First-principles data

optB88-vdW predicts that layered LiCoO2 in R-3m has an E<sub>form</sub> of -1.75 eV atom⁻¹. Experimentally, it has a formation enthalpy of -679.6 kJ/mol (powder, 300 K).